Simulation summary

revTPSS run on chalcopyrite CdGeAs₂ finished: volume = 25.3 Å³ per atom
DFT-HSE06 run on α-Al2O3 [R-3c] finished: lattice constant a = 4.753 Å, lattice constant c = 12.977 Å; vs experiment: a = 4.759 Å (α (corundum))
r²SCAN0 run on K₃Ta₂AsSe₁₁ [#9] finished: calculated band gap = 2.93 eV
r²SCAN+rVV10 run on CsCl-type TiRu finished: cohesive energy = 6.64 eV per atom
HSE06+D3 run on benitoite (BaTiSi₃O₉) finished: calculated least direct gap = 5.21 eV
revPBE+D3 run on 1T-CrTe2 [P-3m1] (remark: D3 may have made this false) finished: lattice constant a = 3.708 Å, lattice constant c = 5.837 Å; vs experiment: a = 3.788, c = 6.103 Å (powder X-ray diffraction)
DFT-PBE run on chalcopyrite ZnGeAs₂ finished: lattice constant a = 5.750 Å, lattice constant c = 11.358 Å; vs experiment: a = 5.672, c = 11.153 Å (chalcopyrite, 298 K)
vdW-DF3-opt2 run on half-Heusler ZrCoSb [#216] finished: bulk modulus = 142 GPa; vs experiment: bulk modulus 135 GPa